Simulation summary

tetragonal Pt$_3$LuB [P4mm] by PET-OMAD-S (machine-learned potential) -> volume 15.3 Å3/atom
monoclinic Sb$_3$GaSeS$_3$Te$_2$ [Cm] by PET-OMAD-S+D3(BJ) (machine-learned potential) (remark: doubtful: this method may have relaxed the cell to another structure than the given one) -> formation energy per atom -0.31 eV atom⁻¹
tetragonal HgCdMg$_2$Te$_4$ [I-4] by PBEsol+D3 (remark: without LO-TO splitting) -> top zone-centre optical mode 277 cm-1
rhombohedral RhNa$_2$CsCl$_6$ [R-3] by MACE-MPA-0 (machine-learned potential) -> volume 32.4 Å3/atom
monoclinic CaBa$_2$B$_2$O$_6$ [C2/m] by DFT-PBEsol -> formation energy per atom -2.93 eV atom⁻¹
VPbO2 [R-3m], -2% uniaxial strain along [11-20] by hybrid DFT (HSE06) -> calculated band-gap energy 0.00 eV
triclinic GaBr$_2$I [P-1], under 8 GPa by BEEF-vdW -> calculated band-gap energy 2.02 eV
tetragonal AlNiTa$_4$ [I422] by rMS-RPBEl -> D(E) averaged from about 0.2 eV below to about 0.2 eV above E$_F$ 0.949 states/eV per atom
Mg4ZnS3Se2 [Cm] by MACE-MPA-0 (machine-learned potential) -> polycrystalline shear modulus in the Voigt-Reuss-Hill approximation 20.01 GPa, Young's modulus E in the Hill approximation 53.44 GPa, highest zone-center phonon frequency of the computed cell 335.4 cm-1, mixing energy relative to Zn$_5$S$_3$Se$_2$ and Mg$_5$S$_3$Se$_2$ in the Cm structure 11.40 meV per atom, polycrystalline Poisson's ratio ν (Hill average) 0.336, polycrystalline longitudinal elastic wave velocity v$_l$ 5.310 km/s
PdNiCuAl [I-4m2] by DFT-PBEsol -> D(E) averaged from about 0.2 eV below to about 0.2 eV above E$_F$ 0.281 states/eV per atom, ⟨v$_F$⟩ 8.106 10⁵ m/s, polycrystalline shear modulus in the Voigt-Reuss-Hill approximation 69.44 GPa, Young's modulus E in the Hill approximation 185.0 GPa, elastic stiffness constant C$_{11}$ 251.3 GPa, elastic stiffness constant C$_{12}$ 136.8 GPa
Co2RhNi3Zn6 [Immm] by DFT (r2SCAN) -> min. optical phonon freq. at Γ (imag. as negative) 71.22 cm-1
orthorhombic VTi$_2$Si$_3$ [Amm2], under biaxial strain of +1.6% in the (100) plane by DFT (r2SCAN) -> min. optical phonon freq. at Γ (imag. as negative) 153.1 cm-1
triclinic NSe$_2$O [P-1], under 2 GPa by r2SCAN+D3(BJ) -> min. optical phonon freq. at Γ (imag. as negative) 44.54 cm-1
rhombohedral Ga [R-3m] by PET-OMAD-S (machine-learned potential) -> volume 21.4 Å3/atom [observed: Ga (Cmcm): volume 18.63 Å³/atom (220 K, diffraction)]
triclinic RuCa$_4$N$_4$ [P-1] by hybrid DFT (HSE06) -> calculated band-gap energy 0.96 eV
hexagonal Pt$_3$W [P6$_3$/mmc] by r2SCAN+rVV10 -> formation energy per atom -0.23 eV atom⁻¹
orthorhombic Al$_3$PAsSb [C222] by WC -> hole effective mass (harmonic mean over directions) 0.240 m0
GeSi2 [I41/amd], +2% uniaxial strain along [100], other dimensions held by hybrid DFT (HSE06) -> calculated minimum direct energy gap 0.977 eV
orthorhombic MgCd$_3$S$_4$ [Amm2] by DFT-PBEsol (remark: without LO-TO splitting) -> top zone-centre optical mode 328 cm-1
rhombohedral Sc$_2$SbSe [R-3m] by hybrid DFT (HSE06) -> min. optical phonon freq. at Γ (imag. as negative) 142.0 cm-1
cubic ZnAu$_2$Sc [Fm-3m] by DFT (r2SCAN) -> unit-cell parameter a 6.526 Å, ρ$_{calc}$ 12.05 g cm⁻³, ⟨d$_{NN}$⟩ 2.826 Å
tetragonal SnCdAu$_2$Te$_4$ [I-42m] by HSE12s -> calculated band-gap energy 0.00 eV
cubic YLa$_3$O [Pm-3m], under 2 GPa by SCAN+rVV10 -> volume 26.6 Å3/atom
In5GaP5Sb [Pmm2] by hybrid DFT (HSE06) -> calculated band-gap energy 0.75 eV